Within rev-vdW-DF2, WCr4Ga (space group F-43m) is found to have a density of states within about 0.4 eV of the Fermi energy of 0.734 states/eV per atom.

Within r2SCAN+SOC, the Ba2AgSi (11-20) surface (space group R3m, No. 160) (9.1 Å film) is found to have a density of states within about 0.2 eV of the Fermi energy of 0.621 states/eV per atom.

Within r2SCAN+D4, Bi2CN17 (space group P1, No. 1) (far pair) (remark: doubtful: it includes the strain energy of another functional's geometry) is found to have a pair interaction energy E_int (negative values indicate attraction) of -0.020 eV.

Within MACE-MPA-0 (machine-learned potential), lanthanum tantalate (space group P2/c, No. 13) is found to have an atomic volume of 14.1 Å³ per atom. Measurements on LaTaO4 (Cmc21) find a volume of 13.61 Å³/atom (diffraction).

Within r2SCAN+SOC, cadmium at the tungsten position (Cd_W) in MoPt2-type WPt2 (1 in 9) (remark: doubtful: it includes the strain energy of another functional's geometry) is found to have a substitution energy of 1.00 eV.

Neutral antisite iron on the platinum sublattice (Fe_Pt) in FeRh2Pt (space group P4/mmm, No. 123) (32-atom cell) was studied in HISS, where its density of states within about 0.4 eV of the Fermi energy equals 0.450 states/eV per atom, its spin polarisation near the Fermi level equals 14.44 %, its total spin magnetic moment of the cell equals 41.37 μ_B and its largest atomic spin magnetic moment equals 3.748 μ_B.

A nanosheet of NbSe5 (space group Cmcm, No. 63) (1 layer) was studied in BEEF-vdW (remark: doubtful: it includes the strain energy of another functional's geometry), where its ΔHf equals -0.34 eV/atom.

the RbKCdO2 (110) surface (space group I4mm, No. 107) (5.6 Å film) was studied in WC, where its electron affinity equals 1.62 eV.